Simulation summary

r2SCAN meta-GGA run on magnesium beryllium selenide (MgBeSe2) (space group No. 122) finished: volume = 21 Å³/atom
r2SCAN meta-GGA run on Nb6NiRh intermetallic (space group No. 200) finished: volume = 17 Å³/atom
HSE06 hybrid DFT run on Ge2LaO7Sc (space group No. 5) finished: volume = 14 Å³/atom
r2SCAN+rVV10 run on silver aluminum tin telluride (AgAlSnTe4) (space group No. 82) finished: volume = 33 Å³/atom
r2SCAN meta-GGA run on pyrite-type N2Pd (space group No. 205) finished: volume = 11 Å³/atom
r2SCAN meta-GGA run on palladium mercury selenide (Pd5HgSe) (space group No. 123) finished: volume = 17 Å³/atom
r2SCAN meta-GGA run on Sc3Ir4Ga (space group Pmmm) finished: volume = 16 Å³/atom
HSE06 hybrid DFT run on orthorhombic O3SrZr (space group No. 62) finished: volume = 14 Å³/atom [experiment: volume = 13.79 Å³/atom (diffraction)]
r2SCAN meta-GGA run on potassium copper arsenide (KCu4As2) (space group No. 166) finished: volume = 18 Å³/atom
r2SCAN+rVV10 run on BaGeSe3 (space group No. 64) finished: volume = 29 Å³/atom
r2SCAN+rVV10 run on rubidium strontium iodide (RbSrI3) (space group No. 63) finished: volume = 44 Å³/atom
r2SCAN+rVV10 run on Ba2GeSe2Te2 (space group No. 11) finished: volume = 34 Å³/atom [experiment: volume = 33.13 Å³/atom (diffraction)]